Computed values

* PtSe6Sn2 [P-3m1]: PBE+D3(BJ) volume per atom 23.5 Å³ per atom
* MoN5Ti4 [C2/m], biaxially strained by -3% in the (001) plane: GFN1-xTB (tight binding) total energy per atom referenced to zero strain 17.91 meV atom⁻¹, direction-averaged in-plane stress σip (positive for tension) -9.934 GPa
* Ir3Pt [Pm-3m], in the Ni3Pt lattice: GGA-PBEsol mean density of states in a window of roughly ±0.2 eV centred on EF 0.812 states/eV per atom, average band velocity magnitude at EF 6.431 10⁵ m/s, polycrystalline shear modulus in the Voigt-Reuss-Hill approximation 390.5 GPa, Young's modulus E in the Hill approximation 1023 GPa, second-order elastic constant C11 1260 GPa, second-order elastic constant C12 713.5 GPa
* γ-CuI [F-43m]: GFN1-xTB (tight binding) electron band mass 0.16 m₀ [measured: electron mass = 0.3 m_e (quoted handbook value)]
* GeI3Rb [Pm-3m], at a pressure of 1 GPa: LDA (VWN) computed lowest direct band-gap energy E_dir 0.412 eV
* ordered TaAs0.5P0.5 [Pmm2]: r²SCAN mean density of states in a window of roughly ±0.4 eV centred on EF 0.171 states/eV per atom
* Li2NbO6Sb [R-3]: PET-OMat-S (machine-learned potential) second-order elastic constant C44 98.56 GPa, Poisson's ratio (Hill) 0.231, longitudinal acoustic velocity (polycrystalline average) 7.290 km s⁻¹, isotropic aggregate VS 4.313 km s⁻¹, θD from the mean sound velocity 641.5 K
* ordered Si0.5Sn0.5 [R-3m], biaxially strained by +1% in the (11-20) plane: GGA-PBEsol lowest zone-centre optic mode frequency (negative when imaginary) 53.60 cm^-1
* Co9S8 [Fm-3m], -2% uniaxial strain along [001]: r²SCAN D_calc 5.751 g/cm^3, mean nearest-neighbour distance 2.118 Å, minimum first-shell distance around Co 2.073 Å, largest Co–ligand distance in the first coordination shell 2.460 Å, mean lateral strain ε_lat 0.559 % [measured: unstrained Co9S8 (Fm-3m): density = 5.321 g/cm³ (pycnometry)]
* FeAs [P63/mmc], on the lattice of FeSb: LDA net spin moment 1.13 μB/atom
* C2SiW [P6_3mc]: SevenNet-0 (machine-learned potential) volume per atom 11.6 Å³ per atom
* bcc Fe: r²SCAN volume per atom 11.8 Å³ per atom [measured: volume = 11.76 Å³/atom (298 K, diffraction)]
* WTi3O8 [C2/m]: MACE-MPA-0 (machine-learned potential) volume per atom 11.1 Å³ per atom
* Na2TaSbO6 [R-3]: GGA-PBE lowest zone-centre optic mode frequency (negative when imaginary) 80.32 cm^-1
* rutile GeO2, at a pressure of 5 GPa: r2SCAN+D3(BJ)-ATM (remark: without LO-TO splitting) ω_max(Γ) 886 cm^-1 [measured: GeO2 (rutile, P42/mnm) at ambient pressure: highest zone-centre phonon = 870 cm⁻¹ (single crystal, nonpolarized backscattering Raman)]
* ZrO2 [P42/nmc]: r2SCAN+rVV10 (remark: doubtful: it includes the strain energy of another functional's geometry) ΔEf -3.84 eV per atom [measured: ZrO2 (baddeleyite, P21/c): formation enthalpy = -1100.6 kJ/mol]
* Al2InN3 [P3m1]: rSCAN computed band gap 1.59 eV
* N3Sc2Y [Immm]: PET-OMat-S (machine-learned potential) ΔEf -1.86 eV per atom
* ordered Nb0.5Ta0.5Al3 [C2/m]: GGA-PBE D_calc 5.665 g/cm^3, mean nearest-neighbour distance 2.723 Å, lattice parameter a 9.423 Å, lattice parameter b 3.854 Å, c-axis lattice parameter 7.709 Å, conventional unit cell angle β 114.1 deg
* K2NiF4-type La2NiO4: GGA-PBE volume per atom 14.6 Å³ per atom [measured: volume = 13.52 Å³/atom (diffraction)]
* WHf2SiO8 [Pm], at 1.5 GPa: r²SCAN lattice parameter a 4.675 Å, lattice parameter b 2.986 Å, c-axis lattice parameter 9.374 Å, D_calc 8.845 g/cm^3, mean nearest-neighbour distance 1.919 Å, minimum first-shell distance around W 1.942 Å
* ordered Ge0.125Si0.875C [Pm]: GFN1-xTB (tight binding) computed band gap 2.49 eV
* CoGe2Ni [Pmc2_1], biaxially strained by +0.75% in the (100) plane: GGA-PBE largest Co–ligand distance in the first coordination shell 2.890 Å, strain component in the direction normal to (100) -1.187 %
* ordered YGa0.75Al0.25N2 [P-4]: PET-MAD-S 1.6 (machine-learned potential) (remark: without LO-TO splitting) ω_max(Γ) 715 cm^-1
* Mo2SeS3, sheet, -0.8% biaxial strain in its plane: LDA lowest zone-centre optic mode frequency (negative when imaginary) 143.1 cm^-1
* ordered Hf0.5Zr0.5O2 [P-4m2], at a pressure of 9 GPa: HSE06@PBE computed lowest direct band-gap energy E_dir 6.479 eV
* Ge3Si [R-3m], +1.5% shear strain between [11-20] and [1-100]: GFN1-xTB (tight binding) total energy per atom referenced to zero strain 0.644 meV atom⁻¹, tangential stress 0.587 GPa
* ZnNi2O4 [Fd-3m], no spin: TPSS (remark: doubtful) mean density of states in a window of roughly ±0.4 eV centred on EF 0.819 states/eV per atom
* Zn3Se2Te [P-3m1]: GGA-PBEsol bulk modulus K 76 GPa
* AlInO3 [R-3c]: MACE-MPA-0+D3(BJ) (machine-learned potential) (remark: without LO-TO splitting) ω_max(Γ) 695 cm^-1
* CuO2Zn [P3m1]: GGA-PBEsol second-order elastic constant C13 112.7 GPa, second-order elastic constant C33 220.3 GPa, second-order elastic constant C44 23.70 GPa, Poisson's ratio (Hill) 0.402, longitudinal acoustic velocity (polycrystalline average) 5.675 km s⁻¹, isotropic aggregate VS 2.293 km s⁻¹
* CaO6PbSn2 [P4/mmm]: GGA-PBEsol (remark: doubtful) mh* (harmonic average over directions) 1.701 m₀